compound; symmetry; system; theory; remark; highest Γ-point phonon frequency [1/cm]; experimental value
Mo₅Pt₃; Cmmm; -; hybrid DFT (HSE06); without LO-TO splitting; 243; -
Sn4CdS3Se2; I4mm; -; SevenNet-0 (machine-learned potential); without LO-TO splitting; 229; -
NiCu3; Pmmm; -; DFT-PBEsol; without LO-TO splitting; 277; -
CuTi2As3; P-4m2; on the lattice of CuHf2As3; hybrid DFT (HSE06); without LO-TO splitting; 233; -
NaAlS₂; C2/c; at the lattice parameters of InAlS₂; hybrid DFT (HSE06); without LO-TO splitting; 517; -
TiNbCu₂Si₄; P4mm; -; PET-OMAD-S (machine-learned potential); without LO-TO splitting; 366; -
Ta₂GaB; P6₃/mmc; -; hybrid DFT (HSE06); without LO-TO splitting; 717; -
CsO; Cmce; [010] axis strained uniaxially by +0.75%; DFT-PBEsol; without LO-TO splitting; 837; unstrained CsO (Immm): highest zone-centre phonon = 742 cm⁻¹ (by Raman scattering)
K₂PtSb₂; Cmcm; -; optPBE-vdW; without LO-TO splitting; 196; -
CsLiTeCl6; P312; at 8 GPa; DFT (r2SCAN); without LO-TO splitting; 381; -
TaWS₃Te; P3m1; [1-100] axis strained uniaxially by +2%; r²SCAN+D3(BJ); without LO-TO splitting; 397; -
CuAlSnS4; I-4; -; DFT-PBEsol; without LO-TO splitting; 428; -
Cd2HgSSe2; P3m1; -; DFT-PBEsol; without LO-TO splitting; 254; -
Pb₂CdSeTe₂; Imm2; -; PET-OMat-S (machine-learned potential); without LO-TO splitting; 114; -
BaPtN; P42/mmc; -; MACE-MPA-0 (machine-learned potential); without LO-TO splitting; 686; -
ZrTiSnSe₆; P3m1; -; r²SCAN+D3(BJ); without LO-TO splitting; 275; -
W4Nb3Mo; Cm; -; DFT (r2SCAN); without LO-TO splitting; 281; -
TaVCN; P63mc; -; MACE-MPA-0 (machine-learned potential); without LO-TO splitting; 572; -
Cd3ZnS4; Amm2; -; DFT (r2SCAN); without LO-TO splitting; 309; -
KSrSb; P6₃/mmc; -; DFT-PBEsol; without LO-TO splitting; 145; -
Zr2RuIn; P4/mmm; -; PET-MAD-S 1.6 (machine-learned potential); without LO-TO splitting; 205; -
NaCu₂VSe₄; P-42m; -; HISS+SOC; without LO-TO splitting; 378; -
TaSiP; P4/nmm; -; rev-vdW-DF2; without LO-TO splitting; 445; -
In₄AlGaP₂As₄; Cm; +1.5% isotropic strain within the (001) plane; DFT (r2SCAN); without LO-TO splitting; 345; -